DFT results

Within PET-OMAD-S (machine-learned potential), tetragonal PtGeSeTe (P4/mmm, #123) is found to have a volume of 20.7 Å³ per atom.

Within GGA-PBEsol, cubic BeO (F-43m, #216) is found to have an energy relative to the wurtzite structure of 6.79 meV/atom.

Within GFN1-xTB (tight binding), B3AlN2As2 (P3m1) is found to have a volume of 11.1 Å³ per atom.

Co2AlF9 (C2) was studied in r²SCAN, where its net moment equals 0.00 μB per atom.

hcp Nb was studied in WC, where its density of states within about 0.2 eV of the Fermi level equals 1.366 states/eV per atom.

Within GGA-PBE, tetragonal ZrHfO<sub>4</sub> (I-4m2, #119) is found to have a density of 6.428 g/cm³, a mean distance to the nearest neighbour of 2.075 Å, a lattice constant a of 4.018 Å, a lattice constant c of 10.68 Å and a mean distance from the Hf site to its 6 nearest neighbours of 2.091 Å.

Within GGA-PBEsol, perovskite-type RbNbO<sub>3</sub> (Amm2, #38) (-4.5% biaxial strain in the (001) plane, other dimensions held) is found to have a lowest optical phonon at the zone centre (negative if imaginary) of 173.3 cm⁻¹, a mean electronic relative permittivity of 5.599 and a long-wavelength refractive index (mean over directions) of 2.366.

hexagonal LiCd<sub>7</sub> (P-6m2, #187) was studied in MACE-MPA-0 (machine-learned potential), where its volume equals 21.6 Å³ per atom.

Within GGA-PBEsol, Ga4Al2N3Sb3 (Cm) (remark: doubtful) is found to have a density of states within about 0.4 eV of the Fermi level of 0.236 states/eV per atom.

Within LDA, TaNb2N3 (P-6m2) (+2.25% biaxial strain in the (0001) plane) is found to have a volume of 10.9 Å³ per atom.

Within PBE+D3(BJ), KLiH2O2 (C2) is found to have an energy of formation of -1.37 eV per atom.

Within rev-vdW-DF2, WVS2Se2 (P3m1) (+2.4% biaxial strain in the (0001) plane) is found to have a volume of 19.6 Å³ per atom.

Within GGA-PBEsol, hexagonal Sc<sub>2</sub>CuO<sub>3</sub>S (P-6m2, #187) is found to have an energy of formation of -2.20 eV per atom.

zinc blende GaAs was studied in r²SCAN, where its volume equals 22.8 Å³ per atom. In experiments on GaAs (F-43m), the volume is 22.59 Å³/atom (diffraction).

tetragonal LiScO<sub>2</sub> (P4<sub>1</sub>2<sub>1</sub>2, #92) was studied in GGA-PBEsol, where its lowest optical phonon at the zone centre (negative if imaginary) equals 80.08 cm⁻¹.

hexagonal SiO<sub>2</sub> (P6<sub>2</sub>22, #180) (+1% biaxial strain in the (0001) plane) was studied in PBE+D3(BJ), where its energy relative to the unstrained cell equals 1.066 meV/atom and its mean in-plane stress, positive in tension equals 1.240 GPa.

Within WC, CdHg2Te3 (P3m1) is found to have a volume of 35.3 Å³ per atom.

BaSr2MgGe2O8 (P-3m1) (on the lattice of BaSr2MgSi2O8) was studied in GGA-PBE (remark: without LO-TO splitting), where its top optical phonon equals 834 cm⁻¹.

monoclinic LaAlNb<sub>2</sub>O<sub>8</sub> (Cm, #8) was studied in GGA-PBE, where its energy of formation equals -2.85 eV per atom.

Within GGA-PBE, a two-dimensional crystal of TiVSe<sub>2</sub>Te<sub>2</sub> (+1% biaxial strain in its plane) (remark: doubtful) is found to have a work function of 4.72 eV.

tetragonal Hg<sub>2</sub>MgS<sub>2</sub>Se (I-4m2, #119) was studied in PET-OMAD-S (machine-learned potential) (remark: without LO-TO splitting), where its top optical phonon equals 340 cm⁻¹.

Within GGA-PBE, A15 Mo<sub>3</sub>Ge (Pm-3n, #223) is found to have a density of 9.796 g/cm³, a mean distance to the nearest neighbour of 2.554 Å, a lattice constant a of 4.963 Å and a mean distance from the Mo site to its 14 nearest neighbours of 2.884 Å. As measured, it has a density of 9.7 g/cm³ (cubic) and a = 4.933 Å (polycrystal).

Within GGA-PBEsol, rutile VO<sub>2</sub> (P4<sub>2</sub>/mnm, #136) (remark: doubtful: it includes the strain energy of another functional's geometry) is found to have an energy relative to the I4/m structure of -57.41 meV/atom.

Within PET-OMat-S (machine-learned potential), trigonal HfZrCr<sub>4</sub>N<sub>6</sub> (P3m1, #156) (remark: without LO-TO splitting) is found to have a top optical phonon of 569 cm⁻¹.